First-principles data

Formula; Symmetry; System; Method; Result; measured
tetragonal HfSiO4; I41/amd; -; hybrid DFT (HSE06); "length of lattice vector a 6.560 Å; length of lattice vector c 5.946 Å; density 7.024 g/cm³; mean NN distance 1.703 Å; shortest center-to-vertex distance in the Hf coordination polyhedron 2.109 Å; distance from Hf to its farthest first-shell neighbor 2.249 Å"; a = 6.572, c = 5.963 Å (hafnon (zircon type), synthetic), density = 6.97 g/cm³ (hafnon, calculated from X-ray cell, synthetic)
monoclinic CoFCl; P21/m; ferromagnetic alignment; rev-vdW-DF2; "length of lattice vector a 5.119 Å; unit-cell parameter b 3.324 Å; length of lattice vector c 5.814 Å; density 3.968 g/cm³; mean NN distance 2.122 Å"; -
AgBi3S5; C2/m; -; DFT (r2SCAN); "length of lattice vector a 13.49 Å; unit-cell parameter b 4.037 Å; length of lattice vector c 16.60 Å; density 6.602 g/cm³; mean NN distance 2.635 Å; conventional-cell β 95.23 °"; a = 13.305, b = 4.042, c = 16.417 Å (X-ray diffraction, on the paper's own axes), density = 6.72 g/cm³ (calculated from measured unit cell, X-ray density)
tetragonal SnNd2LaO; P4/mmm; +2% biaxial strain parallel to (001); DFT (PBEsol); "length of lattice vector a 4.956 Å; length of lattice vector c 4.936 Å; density 7.699 g/cm³; mean NN distance 2.678 Å; shortest center-to-vertex distance in the O coordination polyhedron 2.468 Å; distance from O to its farthest first-shell neighbor 2.478 Å"; -
MgFePd6; P4/mmm; +2% biaxial strain in the (001) plane; DFT (PBEsol); "length of lattice vector a 3.943 Å; length of lattice vector c 7.491 Å; density 10.25 g/cm³; mean NN distance 2.697 Å; shortest center-to-vertex distance in the Pd coordination polyhedron 2.674 Å; distance from Pd to its farthest first-shell neighbor 2.788 Å"; -
Ge3Si2; Imma; -; DFT (r2SCAN); "length of lattice vector a 3.941 Å; unit-cell parameter b 3.943 Å; length of lattice vector c 27.83 Å; density 4.210 g/cm³; mean NN distance 2.397 Å"; -
orthorhombic Ni6Pt2FeMn3; Pmm2; -; DFT (PBEsol); "length of lattice vector a 3.572 Å; unit-cell parameter b 5.121 Å; length of lattice vector c 7.750 Å; density 11.28 g/cm³; mean NN distance 2.524 Å"; -
rhombohedral Co3Fe2Mn2; R3m; -; DFT (PBEsol); "length of lattice vector a 2.452 Å; length of lattice vector c 42.21 Å; density 9.028 g/cm³; mean NN distance 2.435 Å"; -